orthorhombic Li4CoO4 (space group Cmcm) by r2SCAN => maximum atomic magnetic moment μ_max 2.99 Bohr magnetons, Js 0.00 T, ferromagnetic stabilization energy relative to the lowest competing magnetic order -42 meV per magnetic atom
rhombohedral Li4Fe3CrO8 (space group R-3m) by r2SCAN+U => maximum atomic magnetic moment μ_max 3.99 Bohr magnetons, Js 0.97 T, ferromagnetic stabilization energy relative to the lowest competing magnetic order -34 meV per magnetic atom
Li5Y3Al2Si4 (space group Immm) by PBE => net magnetic moment μ 0.00 μ_B/atom
cubic Y3SbSe3 (space group Pm-3m) by r2SCAN => formation energy -1.79 eV atom⁻¹
K2CoTe2 (space group Ibam) by r2SCAN+rVV10 => formation energy -0.79 eV atom⁻¹
orthorhombic ZrNiRu2B2 (space group Cmmm) by r2SCAN => V/N 11.8 Å³ per atom
Cs2AgCrCl6 (space group R-3m) by r2SCAN => bulk modulus 24 GPa
orthorhombic ordered NiSn0.5Si0.5 (space group Pmmn) by r2SCAN => V/N 14.6 Å³ per atom
TcCl4 (space group P2/c) by r2SCAN+rVV10 => formation energy -1.04 eV atom⁻¹
La4Pt2Cd2As5 (space group R-3m) by r2SCAN => ρ 7.99 g/cm³, formation energy ΔEcp relative to the most competing phases 54 meV/atom, atomisation energy per atom 4.61 eV atom⁻¹, electronic density of states at the Fermi level N(EF) 0.45 per eV per atom
orthorhombic SiHF3 (space group Cmm2) by optB86b-vdW => formation energy -2.39 eV atom⁻¹
orthorhombic CaPd2O4 (space group Cmcm), treated as non-magnetic by PBE => ρ 6.36 g/cm³, atomisation energy per atom 4.20 eV atom⁻¹, electronic density of states at the Fermi level N(EF) 0.50 per eV per atom
NaCa4(BO3)3 (space group Ama2) by r2SCAN => formation energy -2.99 eV atom⁻¹
rhombohedral ordered TlI0.25Cl0.75 (space group R3m) by r2SCAN+rVV10 => ρ 6.52 g/cm³, atomisation energy per atom 2.87 eV atom⁻¹
monoclinic Cr3OsO8 (space group C2/m) by r2SCAN => net magnetic moment μ 0.00 μ_B/atom
orthorhombic Hf2VF10 (space group Pmmm) by r2SCAN+U => ρ 4.65 g/cm³, formation energy ΔEcp relative to the most competing phases 81 meV/atom
Ni-diopside (CaNiSi2O6) by r2SCAN+U => V/N 10.9 Å³ per atom; vs measured: volume = 10.88 Å³/atom (diffraction)
orthorhombic LiScTi2O6 (space group Pmc21) by QSGW => calculated band-gap energy 6.22 eV
tetragonal ordered CsSnI0.5Br2.5 (space group P4/mbm) by r2SCAN+rVV10 => net magnetic moment μ 0.00 μ_B/atom
NaLi2Mg3N3 (space group I-4m2) by HSE06 => calculated band-gap energy 2.92 eV
orthorhombic MoCoB (space group Pnma) by the RPA on formation and cohesion (on PBEsol's orbitals) => cohesive energy E_coh from ACFDT-RPA 5.82 eV atom⁻¹
rhombohedral Li8Al4As (space group R3m) by PBE => formation energy -0.31 eV atom⁻¹
KVHCl2 (space group Cmcm) by r2SCAN+rVV10 => calculated band-gap energy 2.52 eV
Gd2Rh2Pd2P3 (space group I-4m2) by r2SCAN => net magnetic moment μ 1.55 μ_B/atom
monoclinic Na3Fe4O8 (space group C2) by r2SCAN => formation energy -1.66 eV atom⁻¹
trigonal Sr5Pb2S2I10 (space group P3m1) by HSE06 => calculated band-gap energy 2.19 eV
Ni2CuBe3 (space group P6/mmm) by r2SCAN => bulk modulus 156 GPa
Tl3SrInTe3 (space group Fmm2) by r2SCAN+rVV10 => modulus of elasticity in shear 15 GPa, modulus of elasticity in tension 40 GPa
tetragonal La2NCl3 (space group P42/mcm) by DD-r2SCANH with spin-orbit coupling => calculated band-gap energy 4.51 eV
tetragonal Cs2ZnFeO4 (space group I-4) by r2SCAN+U => calculated band-gap energy 0.00 eV
monoclinic LiFeSe2 (space group Pc) by r2SCAN+rVV10 => V/N 22.8 Å³ per atom
rhombohedral ordered Cs0.5Na0.5FeO2 (space group R-3) by r2SCAN+U => V/N 17.0 Å³ per atom